1. Li7Ni (space group Fm-3m), at the lattice parameters of NiAg7: HSE magnetic moment 0.07 Bohr magnetons per atom
2. D019 Fe3Ga (space group P63/mmc), +1.6% biaxial strain in the (10-10) plane: GGA-PBEsol magnetic moment 1.62 Bohr magnetons per atom
3. CoMo3Rh2 (space group P-6m2): HSE magnetic moment 0.44 Bohr magnetons per atom
4. CaMnO6Si2 (space group R-3): PBEsol+U magnetic moment 0.50 Bohr magnetons per atom
5. Co2FeIn4 (space group I4/mmm): r²SCAN (remark: doubtful: the run may have ended in a false, metastable or unconverged electronic or spin state) magnetic moment 0.65 Bohr magnetons per atom
6. ErPtBi (space group F-43m), +2% biaxial strain in the (001) plane: r²SCAN magnetic moment 0.97 Bohr magnetons per atom
7. B2 MnRh, (110) in-plane biaxial strain of +1.6%: SCAN+rVV10 magnetic moment 2.07 Bohr magnetons per atom
8. BiLaO6Rh (space group P312): r²SCAN magnetic moment 0.11 Bohr magnetons per atom
9. L10 MnPt: PBEsol+SOC magnetic moment 0.00 Bohr magnetons per atom
10. Fe3Ni2Pt (space group Cmmm): optB88-vdW magnetic moment 1.60 Bohr magnetons per atom
11. Ni3Rh2 (space group Immm), (100) in-plane biaxial strain of -0.5%: HSE magnetic moment 1.07 Bohr magnetons per atom
12. NbReS3Se (space group P3m1): SCAN+rVV10 (remark: doubtful: the cell isn't fully relaxed) magnetic moment 0.03 Bohr magnetons per atom
13. CoNi4Pd (space group Cmmm), (001) in-plane biaxial strain of +0.75%: HISS (remark: doubtful: it relaxed to a cell whose proportions differ from the given one's by over 8%) magnetic moment 1.01 Bohr magnetons per atom
14. MnPt2 (space group Immm): HSE12s (remark: not the ground state) magnetic moment 1.62 Bohr magnetons per atom
15. L10 FeNi, +3.6% [001]/[100] shear strain: r²SCAN+SOC magnetic moment 1.77 Bohr magnetons per atom [experiment: unstrained FeNi (alloy, Fm-3m): saturation moment per atom 1.64 μB (magnetic induction)]
16. Fe2Si (space group P-3m1), (0001) in-plane biaxial strain of +1%: WC magnetic moment 0.67 Bohr magnetons per atom